* GaSb: PET-MAD-S 1.6 (machine-learned potential) average volume per atom 28.9 Å³ per atom
* TaWS4 in R3m, no. 160: vdW-DF (remark: doubtful: it includes the strain energy of another functional's geometry) E_f -1.00 eV per atom
* GeSi5N8 in I-4, no. 82, +4.5% biaxial strain in the (100) plane: DFT-LDA electron band mass 0.69 m_e
* Mo4NbTi in P2/m, no. 10, at 3 GPa: r2SCAN meta-GGA mean density of states in a window of roughly ±0.2 eV centred on EF 0.734 states/eV per atom
* wurtzite HgTe in P63mc, +1.2% biaxial strain in the (11-20) plane: Stillinger-Weber (force field) lowest optical phonon frequency at Γ (imaginary shown as negative) 37.62 cm^-1
* TiMoSeTe3 in P3m1, -3% uniaxial strain along [11-20]: rev-vdW-DF2 strain energy per atom 3.107 meV/atom, uniaxial stress (tension positive) -1.496 GPa
* Pb2SSe, sheet, +2% uniaxial strain in its plane, at right angles to a shortest lattice vector: GGA-PBEsol (remark: doubtful) strain energy per atom 1.891 meV/atom, 2D uniaxial stress σ (positive in tension) 0.659 N/m
* Cd6S5Se in P3m1, no. 156: DFT-LDA average volume per atom 24.5 Å³ per atom
* CuSr2O3 in Immm, no. 71, +0.75% uniaxial strain along [010]: GGA-PBEsol calculated VBM–CBM gap 0.00 eV [lab value: unstrained CuSr2O3 (single-chain cuprate, Immm): band gap = 1.5 eV]
* HfZrO4 in Pmmn, +1.6% uniaxial strain along [001], other dimensions held: GGA-PBEsol calculated minimum direct band gap 4.115 eV
* ZnHgSe2 in P3m1, no. 156, P3m1 order with 25% unlike pairs: GGA-PBE average volume per atom 27.1 Å³ per atom
* PbTiNi4O8 in F-43m, no. 216: RPBE (remark: not the ground state) magnetization M 0.57 μB per atom
* GaSe, sheet, +1% uniaxial strain along a shortest lattice vector: HSE06@PBE CBM depth below vacuum 3.53 eV
* TiSiC2 in R3m, no. 160, on the lattice of ZrSiC2: LDA (VWN) calculated minimum direct band gap 1.232 eV
* GeSi2O6 in C2/c, no. 15: GGA-PBEsol hole conductivity effective mass (directional harmonic mean) 2.287 m_e
* HgCd2Mg2Se5 in P3m1, no. 156: GGA-PBE calculated VBM–CBM gap 0.28 eV
* Ti2PbSrO6 in P4/mmm, no. 123: vdW-DF-cx (remark: doubtful) hole conductivity effective mass (directional harmonic mean) 1.422 m_e
* Al6Cu2NiMn3 in P2/m, no. 10, at 3 GPa: GGA-PBEsol mean density of states in a window of roughly ±0.4 eV centred on EF 0.468 states/eV per atom, spin polarization P close to the Fermi level -18.35 %, highest spin moment of any atom 2.062 Bohr magnetons
* WNb4Si5 in R-3m, no. 166: GGA-PBE mean density of states in a window of roughly ±0.2 eV centred on EF 0.653 states/eV per atom
* PtSnS4, isolated sheet, +3.6% biaxial strain in its plane: SevenNet-l3i5+D3(BJ) (machine-learned potential) strain energy per atom 23.13 meV/atom, mean in-plane 2D stress (positive = tensile) 2.584 N/m
* PbGeCTe, isolated sheet, -1% biaxial strain in its plane: rSCAN (remark: doubtful) work function Φ 3.19 eV
* Ta2LiKO6 in R3, no. 146, at 1.5 GPa: HSE06@PBE calculated VBM–CBM gap 4.51 eV
* AlSc4N5 in C2/m, no. 12, -1.5% biaxial strain in the (010) plane: GGA-PBE lattice parameter along the a axis 10.25 Å, unit-cell parameter b 3.162 Å, length of lattice vector c 7.577 Å, density ρ 4.288 g/cm³, average nearest-neighbor distance 2.166 Å, shortest bond length from Al to its first coordination sphere 2.138 Å
* Ru2Ta4C3N3 in P-62m, no. 189, +1.5% biaxial strain in the (10-10) plane: PET-OMAD-S (machine-learned potential) average volume per atom 10.7 Å³ per atom